DFT results

Calculations on the (110) face of tetragonal Se2 Si1 (I-42d) (atoms: as cut) with r²SCAN+rVV10 yield an ionisation energy I at the semilocal level of 6.36 eV and a semilocal electron affinity χ = E_vac − E_C of 3.62 eV. Calculations on the (100) face of ScAlO3 perovskite with r2SCAN meta-GGA yield an ionisation energy I at the semilocal level of 7.06 eV and a semilocal electron affinity χ = E_vac − E_C of 1.87 eV. Calculations on the (110) face of tetragonal Cd4 S1 Se2 Te1 (I-42m) (against: CdS) with r²SCAN+rVV10 yield an ionisation energy I at the semilocal level of 5.88 eV and a semilocal electron affinity χ = E_vac − E_C of 4.80 eV. With r²SCAN+rVV10, we obtain for the (100) surface of ScP5 (P21/m) (atoms: as cut, against: InP) an ionisation energy I at the semilocal level of 2.64 eV and a semilocal electron affinity χ = E_vac − E_C of 2.28 eV. Calculations on the (100) face of orthorhombic Bi1 Cd1 Cs1 Te3 (Cmcm) with r²SCAN+rVV10 (remark: a learned potential puts a cut that couldn't be used 0.05 J/m² lower) yield an ionisation energy I at the semilocal level of 5.01 eV and a semilocal electron affinity χ = E_vac − E_C of 3.98 eV. With r²SCAN+rVV10, we obtain for the (001) surface of RbLiSnO2 (C2/m) (atoms: as cut) an ionisation energy I at the semilocal level of 1.52 eV and a semilocal electron affinity χ = E_vac − E_C of -0.34 eV. With r²SCAN+rVV10, we obtain for the (312) face of tetragonal Cd1 S1 Se4 Zn4 (I-4) an ionisation energy I at the semilocal level of 6.02 eV and a semilocal electron affinity χ = E_vac − E_C of 4.24 eV. Calculations on the (100) face of cubic SrTiO3 (Pm-3m) with r²SCAN+rVV10 (remark: from the mean of two faces 2.8 eV apart) yield an ionisation energy I at the semilocal level of 5.14 eV and a semilocal electron affinity χ = E_vac − E_C of 2.87 eV. Experimentally, SrTiO3 (Pm-3m) has an electron affinity of 3.9 eV. Experimentally, SrTiO3 (cubic perovskite, Pm-3m) has an ionisation energy of 7.5 eV ((001) face, photoelectron spectroscopy).